Crystal & Symmetry & Case & experiment & Functional & Mean atomic volume [Å^3/atom] \\
\hline
r-BN & R3m & +1% isotropic strain within the (0001) plane & unstrained BN (F-43m): volume 5.91 Å³/atom (diffraction) & r²SCAN+rVV10 & 8.9 \\
ScPtGa & P-6m2 & - & - & r2SCAN meta-GGA & 17.3 \\
L12 MnNi3 & Pm-3m & -2% uniaxial strain along [001] & unstrained MnNi3 (Pm-3m): volume 11.60 Å³/atom (diffraction) & HISS & 11.6 \\
PdSiGe & Pmn21 & - & - & PET-OMat-S (machine-learned potential) & 17.1 \\
Li2AgAs & P63/mmc & - & - & DFT-LDA & 16.0 \\
Zr4GaN2S & P-6m2 & - & - & SevenNet-0 (machine-learned potential) & 15.8 \\
Mg$_2$PAs$_3$ & Cmc2$_1$ & - & - & DFT (PBEsol) & 24.2 \\
InGa$_3$P$_3$Sb & R3m & +1% isotropic strain within the (0001) plane & - & r2SCAN meta-GGA & 24.0 \\
Sn$_3$Ge$_4$C & P3m1 & uniaxial strain ε = +1% along [0001] & - & HSE03 & 24.2 \\
Ca6HfO8 & Fm-3m & - & - & revPBE0+SOC & 14.7 \\
Nb$_2$S$_5$ & C2/c & - & - & r²SCAN+D3(BJ) & 21.4 \\
YPt$_2$Zn$_3$ & Imm2 & - & - & r²SCAN+SOC & 16.7 \\
CdZnGeS$_4$ & I$\bar{4}$ & - & - & DFT-LDA & 20.7 \\
SrSnSe$_2$ & R$\bar{3}$m & - & - & BEEF-vdW & 30.8 \\
BaSrPt2As2 & P-3m1 & - & - & MACE-MPA-0 (machine-learned potential) & 25.1 \\
Ti$_3$Ir$_2$Pt & P4/mmm & - & - & DFT (PBEsol) & 14.8 \\